{"formula": "beta-TiBr3", "sg": "P63/mcm", "case": "at 3 GPa", "xc": "MS-PBEl", "remark": "doubtful: the k-mesh, or the interpolation on it, may be too coarse", "near-Fermi-level density of states (DOS, window half-width ≈ 0.2 eV) [states/eV per atom]": 0.483, "spin polarization around the Fermi energy [%]": 45.25, "highest spin moment of any atom [Bohr magnetons]": 0.142}
{"formula": "epsilon-FeSi-type nickel monosilicide", "case": "uniaxially strained by +2.4% along [111]", "xc": "r2SCAN+rVV10", "near-Fermi-level density of states (DOS, window half-width ≈ 0.2 eV) [states/eV per atom]": 0.314}
{"formula": "NbAgCu₄", "sg": "F4̄3m", "xc": "r2SCAN-L", "near-Fermi-level density of states (DOS, window half-width ≈ 0.2 eV) [states/eV per atom]": 0.539}
{"formula": "LaMnSi2", "sg": "Cmcm", "xc": "r²SCAN", "near-Fermi-level density of states (DOS, window half-width ≈ 0.2 eV) [states/eV per atom]": 0.447, "spin polarization around the Fermi energy [%]": -25.49, "highest spin moment of any atom [Bohr magnetons]": 3.653, "measured": "ordered moment 2.07 μB (for Mn, 2 K, neutron powder diffraction)"}
{"formula": "Mg2Cu3As", "sg": "R-3m", "xc": "vdW-DF-cx", "near-Fermi-level density of states (DOS, window half-width ≈ 0.2 eV) [states/eV per atom]": 0.267}
{"formula": "TaW₄", "sg": "R3̄m", "xc": "HISS", "near-Fermi-level density of states (DOS, window half-width ≈ 0.2 eV) [states/eV per atom]": 0.287}
{"formula": "NiAuSn₂", "sg": "P3̄m1", "xc": "OFR2", "near-Fermi-level density of states (DOS, window half-width ≈ 0.2 eV) [states/eV per atom]": 0.441, "Fermi-surface average of v_F [10⁵ m/s]": 7.455}
{"formula": "Hf2PtAu", "sg": "Cmmm", "xc": "OFR2", "near-Fermi-level density of states (DOS, window half-width ≈ 0.2 eV) [states/eV per atom]": 0.844, "Fermi-surface average of v_F [10⁵ m/s]": 4.703}
{"formula": "Hf₂TiSe₄Te₂", "sg": "P3m1", "case": "shear strain of +4.5% between the [112̄0] and [0001] directions", "xc": "r2SCAN+D3(BJ)", "near-Fermi-level density of states (DOS, window half-width ≈ 0.2 eV) [states/eV per atom]": 0.216, "strain-induced change in total energy [meV atom⁻¹]": 1.831, "shear stress component [GPa]": 0.497}
{"formula": "Ir₅Al₄Ge", "sg": "P4/mmm", "case": "uniaxially strained by +1% along [110]", "xc": "r²SCAN", "remark": "doubtful", "near-Fermi-level density of states (DOS, window half-width ≈ 0.2 eV) [states/eV per atom]": 0.309}
{"formula": "1T-niobium diselenide", "case": "uniaxially strained by +0.75% along [11̄00]", "xc": "rVV10", "near-Fermi-level density of states (DOS, window half-width ≈ 0.2 eV) [states/eV per atom]": 0.657, "Fermi-surface average of v_F [10⁵ m/s]": 4.205, "strain-induced change in total energy [meV atom⁻¹]": 0.398, "applied uniaxial stress (σ > 0 for tension) [GPa]": 0.732}
{"formula": "δ-Pd₂Al₃", "case": "+1% (112̄0) biaxial strain", "xc": "r²SCAN", "near-Fermi-level density of states (DOS, window half-width ≈ 0.2 eV) [states/eV per atom]": 0.217, "strain-induced change in total energy [meV atom⁻¹]": 2.480, "direction-averaged in-plane stress σ_ip (positive for tension) [GPa]": 2.500}
{"formula": "Ag₂ZnGeSeTe₃", "sg": "Cm", "case": "keeping the Ag₂CdGeSeTe₃ lattice", "xc": "OFR2", "near-Fermi-level density of states (DOS, window half-width ≈ 0.2 eV) [states/eV per atom]": 0.102}
{"formula": "Ti₂GeN", "sg": "P6₃/mmc", "xc": "rev-vdW-DF2", "near-Fermi-level density of states (DOS, window half-width ≈ 0.2 eV) [states/eV per atom]": 0.547}
{"formula": "NbWSSe₃", "sg": "P3m1", "case": "(0001)-plane biaxial strain: +1.6%, cell clamped out of plane", "xc": "LDA", "near-Fermi-level density of states (DOS, window half-width ≈ 0.2 eV) [states/eV per atom]": 0.529}
{"formula": "BaAu₂GaGe", "sg": "I4̄m2", "xc": "HSE06", "near-Fermi-level density of states (DOS, window half-width ≈ 0.2 eV) [states/eV per atom]": 0.364}